DFT results

Task: estimate the PET-OMat-S (machine-learned potential) result for FeBC in P63mc.
Answer: shear modulus (VRH average) 113.3 GPa, Hill Young's modulus EH 272.6 GPa, elastic modulus C11 553.3 GPa, elastic modulus C12 155.7 GPa, elastic modulus C13 -0.95 GPa and elastic modulus C33 199.0 GPa

Task: estimate the TPSS result for CoPd3Ni2 in Amm2 (+3% (001) biaxial strain).
Answer: calculated band gap Eg 0.00 eV

Task: estimate the LDA result for La2ZnTiO6 in R-3 (-2% (0001) biaxial strain) (remark: doubtful).
Answer: me* 3.17 m_0

Task: estimate the r2SCAN+SOC result for HfSiO4 in I41/amd.
Answer: average volume per atom 10.8 Å³/atom
As measured, it has a volume of 10.73 Å³/atom (diffraction).

Task: estimate the r²SCAN result for tetragonal CaTiO3 perovskite (-2.4% (001) biaxial strain).
Answer: E(ε) − E(0) 14.76 meV atom⁻¹ and mean in-plane normal stress in the tension-positive convention -8.727 GPa

Q: What does GGA-PBEsol give for RuMo in P3m1?
A: The N(E) within ~0.2 eV of EF is 0.902 states/eV per atom.

Q: What does GFN1-xTB (tight binding) give for wurtzite InAs in P63mc?
A: The average volume per atom is 28.1 Å³/atom.
When InAs (F-43m) is measured, the volume is 27.79 Å³/atom (diffraction).

Task: estimate the GGA-PBE result for Cr3Ru3P2 in Pm (using the Mo3Ru3P2 cell parameters) (remark: doubtful).
Answer: magnetic moment per atom 0.03 μB/atom